Simulation summary

[DFT-PBE] LiSbHf2O6 (I-42m): calculated lowest direct band-gap energy E_dir = 1.843 eV
[DFT-PBE] AlInCdO₄ (Imma), (001) in-plane biaxial strain of +3%: calculated lowest direct band-gap energy E_dir = 1.266 eV
[AM05] Ti₂LaKO₆ (P4/mmm), (001) in-plane biaxial strain of -2.4%: calculated lowest direct band-gap energy E_dir = 2.077 eV
[GW (G0W0@PBE)] Ca₃PSb (Pmm2), (010) in-plane biaxial strain of -0.75%: calculated lowest direct band-gap energy E_dir = 1.043 eV
[optB88-vdW] BiZrBaNaO₆ (F4̄3m): calculated lowest direct band-gap energy E_dir = 0.691 eV
[GFN1-xTB (tight binding)] W2S3Se (P3m1): calculated lowest direct band-gap energy E_dir = 1.152 eV
[DFT-r2SCAN] tungsten disulfide (WS₂), 2D sheet, isotropic in-plane strain of +0.75%: calculated lowest direct band-gap energy E_dir = 1.823 eV
[DFT (LDA)] NaLiAsPN4 (I-4): calculated lowest direct band-gap energy E_dir = 4.284 eV
[DFT-HSE06] Al6P5As (P3m1): calculated lowest direct band-gap energy E_dir = 2.730 eV
[HSEsol] AlGa₂Sc₃N₆ (Cm), P = 16 GPa: calculated lowest direct band-gap energy E_dir = 3.274 eV
[DFT-PBE] Zn₄S₂SeTe (Pmm2): calculated lowest direct band-gap energy E_dir = 1.224 eV
[DFT-PBE] tetragonal strontium zirconate (I4/mcm), uniaxial [001] strain of -0.8%: calculated lowest direct band-gap energy E_dir = 3.722 eV
[optB88-vdW] AgScRb₂Br₆ (Fm3̄m), +4.5% biaxial strain in (111), no Poisson relaxation: calculated lowest direct band-gap energy E_dir = 2.729 eV
[DFT-HSE06] BaMg2As2 (P-3m1), on the lattice of BaMg2P2: calculated lowest direct band-gap energy E_dir = 2.359 eV
[HSE06@PBE] δ-CsPbI3 (Pnma): calculated lowest direct band-gap energy E_dir = 3.156 eV
[DFT-HSE06] GeO, sheet: calculated lowest direct band-gap energy E_dir = 3.208 eV
[GW (G0W0@PBEsol)] TlSe-type thallium indium disulfide: calculated lowest direct band-gap energy E_dir = 1.632 eV [experiment: TlInS2 (monoclinic layered, C2/c): smallest direct gap 2.28 eV (300 K, optical measurements)]
[GW (G0W0@PBE)] GeSi₃ (P3m1), uniaxial [0001] strain of +1.6%: calculated lowest direct band-gap energy E_dir = 1.325 eV
[HSE06@PBE] Zn₆Cd₂S₆TeSe (Pm), (100) in-plane biaxial strain of +1%: calculated lowest direct band-gap energy E_dir = 1.504 eV
[DFT-PBE] Li₃CsO₂ (P3̄m1): calculated lowest direct band-gap energy E_dir = 2.131 eV
[GW (G0W0@PBE)] GaN (P63/mmc), at 2 GPa: calculated lowest direct band-gap energy E_dir = 2.622 eV [experiment: GaN (hexagonal, P63mc) at ambient pressure: band gap 3.4 eV]
[DFT-PBE] perovskite BaZrS3 (Pnma), +3% biaxial strain in the (010) plane, other dimensions held: calculated lowest direct band-gap energy E_dir = 1.050 eV [experiment: unstrained BaZrS3 (Pnma): band gap 1.78 eV (powder, diffuse reflectance)]
[DFT-PBEsol] HfGe₂Si₃N₈ (Cm), uniaxial [001] strain of +0.8%: calculated lowest direct band-gap energy E_dir = 1.492 eV
[DFT-PBE] Ge₂N₂O (Cmc2₁), (001) in-plane biaxial strain of +0.5%: calculated lowest direct band-gap energy E_dir = 2.568 eV